{"compound": "TlSiP", "space_group": "R3m, rhombohedral", "method": "MACE-MPA-0 (machine-learned potential)", "atomic volume [Å³ per atom]": 25.1}
{"compound": "Hf2TaV3N6", "space_group": "R32, rhombohedral", "method": "WC", "remark": "doubtful: it includes the strain energy of another functional's geometry", "formation energy [eV per atom]": -1.60}
{"compound": "PdSi2", "space_group": "Fm-3m, cubic", "method": "HSE12+SOC", "remark": "without LO-TO splitting", "highest-frequency Γ mode without LO–TO splitting [cm^-1]": 280}
{"compound": "Pt3Pd", "space_group": "Pm-3m, cubic", "method": "HSE06", "atomic volume [Å³ per atom]": 15.0}
{"compound": "YSc2AlN4", "space_group": "Pmmm, orthorhombic", "method": "r2SCAN", "a [Å]": 3.146, "b [Å]": 4.621, "c-axis length [Å]": 6.328, "ρ_calc [g/cm³]": 4.726, "mean nearest-neighbour (NN) spacing [Å]": 2.180}
{"compound": "SrO2", "space_group": "Cmcm", "system": "-1% uniaxial strain along [100]", "method": "PBEsol", "atomic volume [Å³ per atom]": 17.1, "experiment": "unstrained SrO2 (I4/mmm): volume 13.76 Å³/atom (diffraction)"}
{"compound": "Cu2SiS3", "space_group": "Cmc2_1, orthorhombic", "system": "-3% biaxial strain in the (001) plane, other dimensions held", "method": "r2SCAN", "lowest zone-center optical phonon frequency (negative if imaginary) [cm^-1]": 70.46}
{"compound": "BaZnGa3", "space_group": "I4mm, tetragonal", "method": "PBEsol", "C33 [GPa]": 90.21, "C44 [GPa]": 45.28, "polycrystalline Poisson's ratio ν (Hill average)": 0.234, "polycrystalline longitudinal sound velocity [km s⁻¹]": 3.984, "isotropic aggregate VS [km s⁻¹]": 2.349, "θD from the mean sound velocity [K]": 279.0}
{"compound": "NiCuAl", "space_group": "Cmcm, orthorhombic", "system": "-2.4% biaxial strain in the (010) plane", "method": "r2SCAN", "lowest zone-center optical phonon frequency (negative if imaginary) [cm^-1]": 87.75}
{"compound": "InGaPSb", "space_group": "Pmn2_1, orthorhombic", "method": "PBEsol", "atomic volume [Å³ per atom]": 26.5}
{"compound": "La2Pt4ZnAg3", "space_group": "C222, orthorhombic", "system": "-2% biaxial strain in the (100) plane", "method": "r2SCAN", "electronic DOS in a window of about ±0.2 eV centered on the Fermi energy [states/eV per atom]": 0.358, "E_strained − E_unstrained [meV atom⁻¹]": 8.897, "average of the two in-plane principal stresses (tension taken as positive) [GPa]": -3.366}
{"compound": "Ba2ReH7", "space_group": "Cm, monoclinic", "system": "-0.8% biaxial strain in the (001) plane", "method": "r2SCAN", "longest center-to-vertex distance in the Re coordination polyhedron [Å]": 1.789, "lattice strain Δd/d0 of the (001) planes [%]": 0.583}
{"compound": "InAl3PSb3", "space_group": "R3m, rhombohedral", "system": "-1% uniaxial strain along [11-20]", "method": "r2SCAN", "remark": "without LO-TO splitting", "highest-frequency Γ mode without LO–TO splitting [cm^-1]": 423}
{"compound": "TiNbAlC", "space_group": "P-6m2, hexagonal", "method": "TPSS", "electronic DOS in a window of about ±0.2 eV centered on the Fermi energy [states/eV per atom]": 0.348}
{"compound": "CuAu-ordered CuInS2", "space_group": "P-4m2", "method": "MACE-MPA-0 (machine-learned potential)", "atomic volume [Å³ per atom]": 22.0, "experiment": "CuInS2 (I-42d): volume 21.22 Å³/atom (diffraction)"}
{"compound": "BaSr5Zr6O18", "space_group": "P-6m2, hexagonal", "method": "MACE-MPA-0 (machine-learned potential)", "largest normal-mode wavenumber at the simulation cell's Brillouin-zone center [cm^-1]": 837.6}
{"compound": "Ti3Rh5", "space_group": "P4/mmm, tetragonal", "method": "r2SCAN", "atomic volume [Å³ per atom]": 14.6, "experiment": "Ti3Rh5 (Pbam): volume 14.24 Å³/atom (diffraction)"}
{"compound": "AuInPd2", "space_group": "P4/mmm, tetragonal", "method": "HSE06", "atomic volume [Å³ per atom]": 16.8}
{"compound": "B19 TiAu", "space_group": "Pmma", "method": "r2SCAN", "longest center-to-vertex distance in the Ti coordination polyhedron [Å]": 2.961}
{"compound": "Sc2RhPt", "space_group": "P4/mmm", "method": "r2SCAN", "electronic DOS in a window of about ±0.2 eV centered on the Fermi energy [states/eV per atom]": 0.480, "average electron speed at the Fermi level [10⁵ m/s]": 6.036}
{"compound": "Ca2Au3Si", "space_group": "Pmm2, orthorhombic", "system": "on the lattice of Sr2Au3Si", "method": "PBEsol", "computed bandgap energy [eV]": 0.00}
{"compound": "NaScSeTe", "space_group": "R3m, rhombohedral", "method": "r2SCAN", "remark": "doubtful: two programs disagree under PBEsol", "harmonic average of the effective mass of holes over crystal directions [m₀]": 0.352}
{"compound": "Ba2AuInO4", "space_group": "P4/mmm, tetragonal", "method": "PBEsol", "remark": "without LO-TO splitting", "highest-frequency Γ mode without LO–TO splitting [cm^-1]": 671}
{"compound": "ordered GaP0.25As0.75", "space_group": "Pm, monoclinic", "method": "PBEsol", "formation energy [eV per atom]": -0.32}
{"compound": "CdHg2Zn2Se5", "space_group": "I-4m2, tetragonal", "system": "-1% biaxial strain in the (001) plane", "method": "CAM-B3LYP", "computed direct gap Eg,dir [eV]": 3.221, "E_strained − E_unstrained [meV atom⁻¹]": 1.055, "average of the two in-plane principal stresses (tension taken as positive) [GPa]": -0.637}
{"compound": "Mg4NbO5", "space_group": "I4/m, tetragonal", "method": "SG4", "atomic volume [Å³ per atom]": 9.8}
{"compound": "TiGe2O6", "space_group": "P-31m, trigonal", "system": "on the lattice of TiSn2O6", "method": "r2SCAN+rVV10", "computed direct gap Eg,dir [eV]": 2.036}
{"compound": "hexagonal MnCoGe", "system": "+2.4% biaxial strain in the (10-10) plane, other dimensions held", "method": "r2SCAN", "mean nearest-neighbour (NN) spacing [Å]": 2.476, "shortest bond length from Ge to its first coordination sphere [Å]": 2.360, "longest center-to-vertex distance in the Ge coordination polyhedron [Å]": 2.757}
{"compound": "Ba2AgO2F", "space_group": "R-3m, rhombohedral", "method": "PBEsol", "Voigt–Reuss–Hill shear modulus [GPa]": 12.82, "Young's modulus E in the Hill approximation [GPa]": 35.47, "C11 [GPa]": 78.72, "C12 [GPa]": 51.91, "C13 [GPa]": 39.26}
{"compound": "Sr3Li2Mg2P4", "space_group": "P-3m1, trigonal", "method": "PET-OMAD-S (machine-learned potential)", "lowest zone-center optical phonon frequency (negative if imaginary) [cm^-1]": 70.65}
{"compound": "IrTaO4", "space_group": "I4_1md, tetragonal", "method": "HSE06", "bulk modulus [GPa]": 271}
{"compound": "LaNiGe", "space_group": "I4_1md, tetragonal", "method": "PBEsol", "C33 [GPa]": 152.8, "C44 [GPa]": 27.22, "polycrystalline Poisson's ratio ν (Hill average)": 0.352, "polycrystalline longitudinal sound velocity [km s⁻¹]": 4.380, "isotropic aggregate VS [km s⁻¹]": 2.095, "θD from the mean sound velocity [K]": 256.6}